Q: What does DFT-PBE give for Ba4MgZr5O15 (Cmmm)?
A: The calculated smallest direct gap is 3.009 eV.

Q: What does DFT-PBEsol give for RbCOF3 (P2_1/c)?
A: The calculated smallest direct gap is 6.358 eV.

Task: estimate the DFT-PBE result for PbMg5SeTe5 (P3m1).
Answer: calculated smallest direct gap 1.660 eV

Experiment gives Ru2Ge3 (P-4c2) a band gap of 0.34 eV (tetragonal (high-temperature), high-temperature phase, from resistivity, resistivity vs temperature).
Q: What does DFT-PBEsol give for high-temperature Ru2Ge3?
A: The calculated smallest direct gap is 0.336 eV.

Q: What does HSEsol give for a two-dimensional crystal of Zr3SnS8?
A: The calculated smallest direct gap is 0.769 eV.

Experiment gives MgZnO2 (alloy, P63mc) a band gap of 4.5 eV (film).
Task: estimate the WC result for MgZnO2 (P4/mmm).
Answer: calculated smallest direct gap 2.795 eV

Q: What does GW (G₀W₀@PBEsol) give for Ca2SnGeF8 (P4mm)?
A: The calculated smallest direct gap is 5.842 eV.

Task: estimate the HSE06@PBE result for Cd2ZnTe3 (I-4m2) (external pressure of 2 GPa).
Answer: calculated smallest direct gap 1.776 eV

Task: estimate the PBE0 result for Pb2ZrTiO6 (Pmm2).
Answer: calculated smallest direct gap 4.344 eV

Q: What does HSE06@PBE give for HfGeO4 (I-4m2)?
A: The calculated smallest direct gap is 5.380 eV.

In experiments on YN (Fm-3m), the smallest direct gap is 1.45 eV (powder, optical absorption edge).
Task: estimate the GW (G₀W₀@PBE) result for B1 YN.
Answer: calculated smallest direct gap 1.106 eV

Task: estimate the HSE06@PBE result for KHF2 (I4/mcm) (-1.2% biaxial strain in the (110) plane).
Answer: calculated smallest direct gap 9.865 eV